Calculated properties

monoclinic HfZrSn2S8 [C2/m] by MACE-MPA-0 (machine-learned potential) -> formation energy -0.9 eV per atom
Cd5ZnSeS3Te2 [Cm], -1% biaxial strain in the (010) plane by DFT (PBEsol) -> lowest zone-center optical phonon frequency (negative if imaginary) 30.39 cm⁻¹
periclase (MgO), [110] axis strained uniaxially by +0.8% by GLLB-SC -> calculated band gap Eg 8.2 eV; vs measured: unstrained MgO (rocksalt, Fm-3m): band gap 7.5 eV (direct)
GaN [R3m], at 7.5 GPa by r2SCAN meta-GGA -> V/N 11 Å³ per atom; vs measured: GaN (P63mc) at ambient pressure: volume 11.52 Å³/atom (diffraction)